1. Heusler ZrPd2Al (Fm-3m): DFT-PBEsol computed E<sub>gap</sub> 0.00 eV; vs measured: band gap = 0 eV (Heusler, a metal, no gap)
2. cubic trivanadium silicide: DFT-PBEsol (remark: doubtful) Hill-averaged Young's modulus 116.0 GPa, elastic constant C<sub>11</sub> 250.5 GPa, transverse sound velocity v<sub>t</sub> of the polycrystalline aggregate 2.627 km/s, Debye temperature from elastic constants 381.1 K; vs measured: Young's modulus = 213 GPa (ultrasonic), C11 = 233.6 GPa (A15, single crystal, 77 K), transverse speed of sound = 3.82 km/s (by ultrasound), Debye temperature = 420 K (A15, approximate)
3. AlB2-type niobium diboride (P6/mmm, hexagonal), under biaxial strain of +2% in the (11-20) plane, other dimensions fixed: DFT-PBEsol D(E) averaged from about 0.2 eV below to about 0.2 eV above E<sub>F</sub> 0.361 states/eV per atom, Fermi velocity averaged over the Fermi surface 7.836 10⁵ m/s, directionally averaged bare plasma frequency 8.236 eV, ρ × λ (directional average) 6.217 10⁻¹⁶ Ω m², energy relative to the unstrained structure 15.87 meV atom⁻¹, mean in-plane stress (negative in compression) 13.33 GPa
4. rock-salt BaS (Fm-3m): DFT-PBEsol incompressibility 47 GPa; vs measured: bulk modulus = 55.6 GPa
5. cobalt sulfarsenide (P2<sub>1</sub>3, cubic): DFT-PBEsol E<sub>form</sub> -0.57 eV per atom
6. sodium hexafluoroantimonate (Fm-3m, cubic), +3% axial strain along [111] at fixed cross-section: TPSS energy relative to the unstrained structure -0.948 meV atom⁻¹, σ (uniaxial, tension positive) 0.786 GPa
7. B<sub>2</sub>NP (P-4m2, tetragonal): DFT-PBEsol computed minimum direct band gap 0.281 eV
8. boron phosphide (P6<sub>3</sub>/mmc, hexagonal): DFT-r2SCAN computed E<sub>gap</sub> 0.00 eV; vs measured: BP (zinc blende, F-43m): band gap = 2.0 eV